According to DFT-PBEsol, ZnCoCs6Cl10 [I-42m] (uniaxial strain ∥ [110]: -1.6%) has a net magnetic moment μ of 0.17 μB per atom. At the DFT-PBE level, a two-dimensional crystal of VHf2Se6 shows a net magnetic moment μ of 0.13 μB per atom. According to DFT-PBEsol, Sn2Au3Co3 [Amm2] has a net magnetic moment μ of 0.52 μB per atom. According to DFT-r2SCAN, Mn3LaCa2O7 [Pmmm] has a net magnetic moment μ of 0.00 μB per atom. According to LAK, PdNi [P-3m1] has a net magnetic moment μ of 0.56 μB per atom. At the DFT-PBEsol level, Ni12PtFeMn2 [Pmmm] (under biaxial strain of +2% in the (010) plane, other dimensions fixed) shows a net magnetic moment μ of 1.08 μB per atom. According to DFT-r2SCAN, MnPdNi2 [Pmmm] (on the lattice of MnFeNi2) has a net magnetic moment μ of 0.00 μB per atom. At the PBEsol+U level, zincochromite (Cr2ZnO4) (ferromagnetic (001) sheets with alternating magnetization) shows a net magnetic moment μ of 0.00 μB per atom. At the DFT-r2SCAN level, FeNi3 [R-3m] (pressurized to 6 GPa) shows a net magnetic moment μ of 1.19 μB per atom. In the lab, Fe0.25Ni0.75 (Pm-3m) at ambient pressure shows a saturation moment per atom of 1.22 μB (single crystal, 300 K, atomically ordered, volume magnetization). According to PW91+U, Cr2MnS4 [C2/m] (uniaxial strain ∥ [010]: -1.2%) has a net magnetic moment μ of 0.14 μB per atom. Experimentally, Cr2MnS4 (Fd-3m) has a net moment of 0.176 μB/atom (roughly, in a non-collinear structure of the Yafet–Kittel type, at 1.8 K, by SQUID magnetometry, on a single crystal). According to DFT-PBEsol, Bi2RuFeO6 [R3] has a net magnetic moment μ of 0.39 μB per atom. According to DFT-PBE, MnCsCl3 [R-3m] (ε = +3% along [1-100], all other strain components zero) (remark: not the ground state) has a net magnetic moment μ of 1.00 μB per atom.